formula & symmetry & case & method & volume [Å3/atom] & expt. \\
\hline
PtAg4 & Immm & - & SevenNet-l3i5 (machine-learned potential) & 18 & - \\
YScAuGa & P4̄3m & under 6 GPa & PET-MAD-S 1.6 (machine-learned potential) & 20 & - \\
Ru2GeSi & P21 & at 4.5 GPa & PBEsol & 13 & - \\
GaAlP₂ & P3m1 & [0001] axis strained uniaxially by +3% & MACE-MPA-0 (machine-learned potential) & 21 & - \\
ZnGeN2 & P21/c & - & LDA & 12 & ZnGeN2 (Pna21): volume = 11.40 Å³/atom (diffraction) \\
Mg₂ZnS₃ & Immm & - & PBE & 17 & - \\
wurtzite AlN & P63mc & +3% biaxial strain in the (0001) plane & SevenNet-0 (machine-learned potential) & 11 & unstrained AlN (P63mc): volume = 10.43 Å³/atom (diffraction) \\
GaAlN₂ & P3m1 & [0001] axis strained uniaxially by +3% & CHGNet 0.3.0 (machine-learned potential) & 11 & - \\
CsSrCl3 & Cmcm & +1.5% biaxial strain in the (100) plane & PBEsol & 34 & - \\
B1 tantalum monocarbide & - & - & r2SCAN & 11 & volume = 11.04 Å³/atom (diffraction) \\
HZO (HfZrO₄) & I4₁md & - & MACE-MPA-0 (machine-learned potential) & 13 & - \\
NaCo₂SbO₄ & P4/nmm & - & PBE+U & 15 & - \\